First-principles data

| Formula | Symmetry | Case | Method | Remark | Result | experimental value |
|---|---|---|---|---|---|---|
| Te4Zr5 | I4/m, #87 | -1.6% equibiaxial strain in (001) | SevenNet-0 (machine-learned potential) | - | volume 25.2 A^3/atom | unstrained Te4Zr5 (I4/m): volume = 24.74 Å³/atom (293 K, diffraction) |
| CoPb2V5 | P-4m2, #115 | - | DFT (PBEsol) | - | volume 14.8 A^3/atom | - |
| Be7MgS5Se3 | P3m1, #156 | - | DFT (PBEsol) | - | calculated direct gap E_g,dir 3.254 eV | - |
| Y3As4 | I-43d | - | r2SCAN meta-GGA | - | formation enthalpy -1.27 eV/atom | - |
| KAgC2N2 | R-3m | - | HSE06 hybrid DFT | - | calculated E_gap 4.93 eV | - |
| AgCaS2 | P4/mmm, #123 | - | SevenNet-l3i5 (machine-learned potential) | - | formation enthalpy -0.99 eV/atom | - |
| S | P2_1/c, #14 | -1.2% equibiaxial strain in (100) | r²SCAN+D3(BJ) | - | a-axis lattice constant 9.818 Å; b 7.605 Å; cell parameter along the c axis 9.213 Å; density ρ 2.215 g/cm^3; average nearest-neighbor distance 2.002 Å; minimum first-shell distance around S 1.974 Å | S (P21/c): a = 9.68, b = 7.641, c = 9.409 Å (163 K, X-ray structure analysis, on the paper's own axes); unstrained S (monoclinic β, P21/c): density = 2 g/cm³ |
| Fe3Sn2 | R-3m, #166 | at p = 6 GPa | DFT (PBEsol) | - | dilatation ΔV/V -4.728 % | - |
| BiFeO6Y2 | R3, #146 | - | DFT-LDA | not the ground state; doubtful: it includes the strain energy of another functional's geometry | formation enthalpy -2.58 eV/atom | - |
| GeLa4Mg3 | P4/mmm, #123 | +1.5% biaxial strain parallel to (110), zero out-of-plane strain | HSE06 hybrid DFT | - | electronic DOS in a window of about ±0.2 eV centered on the Fermi energy 0.670 states/eV per atom | - |
| Sr2GeO2S2 | C2/m | - | PBEsol+D3 | without LO-TO splitting | highest optical phonon frequency at Γ 659 cm-1 | - |
| CaFeSi2 | Cmcm, #63 | at p = 7.5 GPa | PBEsol+DMFT | - | calculated E_gap 0.00 eV | - |